HSE06 hybrid DFT gives Sc2AsS in R-3m (remark: doubtful: it includes the strain energy of another functional's geometry) an E_form of -1.84 eV/atom.
DFT-LDA gives HfSi3C4 in R3m, No. 160 (remark: doubtful: it includes the strain energy of another functional's geometry) an E_form of -0.10 eV/atom.
TPSS gives Zr2Zn in I4/mmm an E_form of -0.18 eV/atom.
r2SCAN+rVV10 predicts that ordered GeS1.5Te0.5 in P3m1, No. 156 has an E_form of -0.21 eV/atom.
DFT (PBEsol) predicts that In4NP2Sb in P3m1 has an E_form of 0.07 eV/atom.
r2SCAN meta-GGA predicts that CuAu-type CuInSe2 has an E_form of -0.56 eV/atom. In experiments on CuInSe2 (I-42d), the formation enthalpy is -0.52 eV/atom.
LAK gives the indium gallium aluminum antimonide InGaAl3Sb5 in Imm2, No. 44 (remark: doubtful: it includes the strain energy of another functional's geometry) an E_form of -0.25 eV/atom.
r2SCAN+SOC predicts that InGa5B2Sb8 in R3m, No. 160 has an E_form of 0.05 eV/atom.
HSE06 hybrid DFT gives the tantalum titanium silicide TaTiSi4 in Cm, No. 8 (remark: doubtful: it includes the strain energy of another functional's geometry) an E_form of -0.09 eV/atom.
DFT (PBEsol) gives the Mg-Ga compound MgGa2 in P6/mmm, No. 191 an E_form of -0.12 eV/atom. Experiment gives MgGa2 (phase not stated) a formation enthalpy of -27.72 kJ/mol (derived from measured fusion and liquid mixing enthalpies, fusion and mixing calorimetry).
MS0 gives the Ni-Ag-Cu compound NiAgCu2 in P2/m, No. 10 (remark: doubtful: it includes the strain energy of another functional's geometry) an E_form of 0.19 eV/atom.
MACE-MPA-0 (machine-learned potential) gives the Ba-Ir-Ni-Cu compound BaIrNiCu in R3m, No. 160 an E_form of -0.09 eV/atom.
r2SCAN meta-GGA predicts that the Sr-Ag-Au compound SrAg2Au2 in I4/mmm, No. 139 has an E_form of -0.42 eV/atom.
r2SCAN+D3(BJ) gives the gold aluminum sulfide AuAlS2 in Ibam, No. 72 an E_form of -0.86 eV/atom.
PET-OMat-S (machine-learned potential) predicts that the Nb-Co-Ga-Bi compound Nb2Co2GaBi in I-42d, No. 122 has an E_form of -0.17 eV/atom.
HSE06 hybrid DFT predicts that Cu2HgSnS2Te2 in Fmm2, No. 42 has an E_form of -0.30 eV/atom.
HSE06 hybrid DFT predicts that the platinum palladium silicide Pt3PdSi2 in C222, No. 21 has an E_form of -0.84 eV/atom.
SOGGA11 gives the Ti-Ru compound TiRu in Pnma, No. 62 an E_form of -0.44 eV/atom. Experiment gives TiRu (Pm-3m) a formation enthalpy of -154 kJ/mol (calorimetry).
DFT-LDA gives ZrTiAg2Cu2In2 in P-4m2 an E_form of -0.13 eV/atom.
r2SCAN+SOC gives Sc3As2Se in Immm, No. 71 an E_form of -1.75 eV/atom.
RPA@r2SCAN gives the Nb-V-Pd compound NbVPd2 in P4/mmm, No. 123 an E_form of -0.29 eV/atom.
r2SCAN meta-GGA predicts that the magnesium tungsten phosphide Mg3WP3 in Cmcm, No. 63 has an E_form of -0.19 eV/atom.
PET-MAD-S 1.6 (machine-learned potential) gives the Sc-Au-Ga compound Sc2AuGa3 in P3m1, No. 156 an E_form of -0.73 eV/atom.
SevenNet-0 (machine-learned potential) predicts that the Ta-Nb-V-Al compound Ta3NbV4Al4 in Pmm2, No. 25 (remark: doubtful: it relaxed to a cell whose proportions differ from the given one's by over 8%) has an E_form of -0.24 eV/atom.